compound, space group, case, theory, average volume per atom [A^3/atom], expt.
rock-salt SbSc, -, pressure: 1.5 GPa, DFT-PBEsol, 24.0, SbSc (Fm-3m) at ambient pressure: volume 24.87 Å³/atom (diffraction)
B1 NSc, -, -, PBE+SOC, 11.5, volume 11.46 Å³/atom (diffraction)
B2Sr, P6/mmm, -, DFT-r2SCAN, 14.0, -
B3 AlSb, -, -3% axial strain in the [110] direction, SevenNet-0 (machine-learned potential), 29.9, unstrained AlSb (F-43m): volume 28.86 Å³/atom (diffraction)
RuO2, P42/mnm, +2.25% uniaxial strain along [110], DFT-PBE, 10.9, unstrained RuO2 (P42/mnm): volume 10.46 Å³/atom (diffraction)
antifluorite Na2Se, -, pressure: 2 GPa, MACE-MPA-0 (machine-learned potential), 25.1, Na2Se (Fm-3m) at ambient pressure: volume 26.31 Å³/atom (diffraction)
As2CaMg2, P-3m1, -, DFT-PBEsol, 22.9, volume 23.26 Å³/atom (diffraction)
scheelite-type BaMoO4, I41/a, -, DFT (LDA), 15.8, "volume 16.67 Å³/atom (298 K, diffraction)"
AsGaIn2P2, I-4m2, -, GFN1-xTB (tight binding), 25.2, -
zinc-blende AsGa, -, -1.2% axial strain in the [110] direction, PET-OMAD-S (machine-learned potential), 22.6, unstrained AsGa (F-43m): volume 22.59 Å³/atom (diffraction)
GePb, F-43m, -, PET-OMAD-S (machine-learned potential), 31.6, -
IrPt, P-6m2, -, DFT-PBEsol, 14.6, -
alpha-Sn, Fd-3m, +1% biaxial strain in the (001) plane, DFT-PBE, 37.7, unstrained Sn (Fd-3m): volume 34.19 Å³/atom (diffraction)
RuCu2Al, F-43m, -, WC, 12.6, -
sulvanite Cu3NbS4, P-43m, -, PET-OMAD-S (machine-learned potential), 19.9, "volume 20.80 Å³/atom (294 K, diffraction)"
NiCu3, P-6m2, -, PET-OMat-S (machine-learned potential), 11.5, -
WC-type MoP, -, pressure: 6 GPa, DFT-r2SCAN, 14.1, MoP (P-6m2) at ambient pressure: volume 14.35 Å³/atom (diffraction)
spinel Mg2O4Si, -, +2.4% axial strain in the [001] direction, rigid-ion Morse (force field), 9.8, unstrained Mg2O4Si (Fd-3m): volume 9.36 Å³/atom (diffraction)
wurtzite InN, -, +3.6% axial strain in the [11-20] direction, PET-MAD-S 1.6 (machine-learned potential), 15.7, unstrained InN (P63mc): volume 15.39 Å³/atom (diffraction)
perovskite F3KMg, Pm-3m, pressure: 9 GPa, PET-OMat-S (machine-learned potential), 12.0, F3KMg (Pm-3m) at ambient pressure: volume 12.70 Å³/atom (diffraction)
face-centered cubic Al, -, -, PBE+D4, 15.8, volume 16.41 Å³/atom (diffraction)
TiMo, Cmme, -, PET-MAD-S 1.6 (machine-learned potential), 16.2, -
Ca3Ga3SnGe2H3, R3, -, DFT-PBE, 18.9, -
hexagonal close-packed Y, -, -, PET-MAD-S 1.6 (machine-learned potential), 33.6, volume 33.79 Å³/atom (diffraction)